formula & space group & system & lab value & theory & remark & result \\
\hline
(100) Co$_3$AlSi$_5$ surface & No. 15 & film thickness 11.4 Å & - & GGA-PBEsol & - & surface energy 1.9 J/m² \\
NbRh & No. 51 & Ag$_\text{Rh}$ defect (site 1 of 2), 1 of 12 replaced & - & GGA-PBEsol & - & density of states within about 0.4 eV of the Fermi level 0.861 states/eV per atom \\
Y$_2$Pt$_3$PdGa$_4$ & No. 21 & Ge$_\text{Ga}$ defect (site 2 of 3), 1 of 12 replaced & - & HSE & - & density of states within about 0.4 eV of the Fermi level 0.390 states/eV per atom \\
HfTiP & No. 157 & V$_\text{Ti}^{×}$ defect, 27-atom supercell & - & rev-vdW-DF2 & - & density of states within about 0.4 eV of the Fermi level 0.597 states/eV per atom \\
chalcopyrite BeGeN$_2$ & - & - & - & HSE & - & volume 9 Å³ per atom \\
zinc telluride (ZnTe) & No. 181 & Cd$_\text{Zn}$ defect, 1 of 12 replaced & undoped ZnTe (F-43m): band gap = 2.39 eV (2 K) & GGA-PBEsol & - & calculated widest gap near the Fermi level 0.394 eV; calculated gap between filled and empty levels 0.394 eV \\
Zr2In & P63/mmc & (11-20) surface, 10.0 Å film & - & GGA-PBEsol & - & work function 4.2 eV \\
LaSnSe & P4/nmm & (100) surface, 16.7 Å film & - & PET-OMat-S (machine-learned potential) & - & surface energy 0.8 J/m² \\
Co$_3$Si & No. 194 & - & - & GAM & - & density of states within about 0.4 eV of the Fermi level 1.516 states/eV per atom \\
La$_2$BiSbO$_8$ & No. 82 & - & - & HSE & - & volume 15 Å³ per atom \\
Mg$_3$CdF$_8$ & No. 65 & V$_\text{Mg}^{×}$ defect (site 2 of 2), 24-site supercell, all Δμ = 0 relative to the elemental phases & - & WC & doubtful: it includes the strain energy of another functional's geometry & defect formation energy 12.5 eV \\
Fe$_6$BSi$_2$ & No. 157 & V$_\text{Fe}^{×}$ defect (14-fold site), 27-atom supercell & - & HSE & - & density of states within about 0.4 eV of the Fermi level 0.251 states/eV per atom; spin polarisation near the Fermi level -40.67 %; net spin moment of the cell 40.88 μB; largest spin moment on one atom 2.727 μB \\